* NH$_4$CaCl$_3$ [No. 26]: HSE06 computed VBM–CBM gap 6.44 eV
* Ru$_2$FeSi [No. 166]: r2SCAN computed VBM–CBM gap 0.00 eV
* CaTe [Pm-3m]: HSE06 computed VBM–CBM gap 0.40 eV; vs lab value: CaTe (Fm-3m): optical gap = 4.1 eV
* ZnCoF$_6$ [No. 148]: r2SCAN computed VBM–CBM gap 0.48 eV